First-principles data

V$_{16}$ScLu$_{15}$O$_{64}$ in I$\bar{4}$m2; DFT-r2SCAN; calculated band gap 3.30 eV
SnAlCuS$_{4}$ in Imma; DFT-HSE06; calculated band gap 1.45 eV
Al$_{15}$Mg$_{24}$SbN$_{32}$ in P1, nonmagnetic calculation; r2SCANh; calculated band gap 2.29 eV
SrMnGe2O6 in C2/c; r2SCAN+U+rVV10; calculated band gap 1.89 eV; vs expt.: band gap 3.39 eV (powder, diffuse reflectance)
Cd$_{3}$TeS$_{2}$ in Fdd2; evGW0; calculated band gap 2.03 eV
SnZn$_{16}$Ge$_{8}$Si$_{7}$N$_{32}$ in P1; DD-r2SCANH with spin-orbit coupling; calculated band gap 4.43 eV
ZnPSeS2 in C2/m; DFT-HSE06; calculated band gap 2.75 eV
alpha-Hf$_{2}$O$_{9}$P$_{2}$ in C2/m; DFT-HSE06; calculated band gap 6.81 eV
Magnéli phase V5O9 in P-1; r2SCAN+rVV10; calculated band gap 0.00 eV; vs expt.: band gap 0.2 eV
Ir$_{11}$W in P$\bar{3}$m1, nonmagnetic calculation; DFT-r2SCAN; calculated band gap 0.00 eV
FeSi35C36 in P3m1; DFT-HSE06; calculated band gap 0.00 eV
SnBaO$_{2}$ in C2/c; DD-r2SCANH with spin-orbit coupling; calculated band gap 3.36 eV
SrAg2SiSe4 in I222; DD-r2SCANH with spin-orbit coupling; calculated band gap 1.32 eV
Y$_{2}$SbSe in R$\bar{3}$m; r2SCAN+rVV10; calculated band gap 0.00 eV
Ba7Nb4MoO20 in P3m1; DD-RSH-CAM with spin-orbit coupling; calculated band gap 5.35 eV
LaMnO$_{5}$As in P$\bar{1}$; DFT-HSE06; calculated band gap 3.57 eV
chalcopyrite-type InCuTe$_{2}$; HSE06+D3; calculated band gap 1.21 eV; vs expt.: band gap 1.06 eV
CsNdO2 in P63/mmc; HSEsol (remark: 4f levels left out); calculated band gap 4.18 eV
Nb$_{2}$SrRb$_{2}$O$_{7}$ in I4/mmm; DFT-r2SCAN; calculated band gap 1.96 eV
CaAs$_{2}$O$_{6}$ in P$\bar{3}$1m; DFT-HSE06; calculated band gap 5.71 eV
GaPdMg in Pnma; DFT-r2SCAN; calculated band gap 0.00 eV
ZnCuAgSiTe$_{4}$ in I$\bar{4}$; HSE06+D3; calculated band gap 1.13 eV
AlAsO$_{3}$ in R$\bar{3}$; G0W0 with spin-orbit coupling; calculated band gap 6.69 eV
15R-ZnS in R3m; DFT-HSE06; calculated band gap 3.34 eV; vs expt.: ZnS (β (cubic)): band gap 3.6 eV (direct)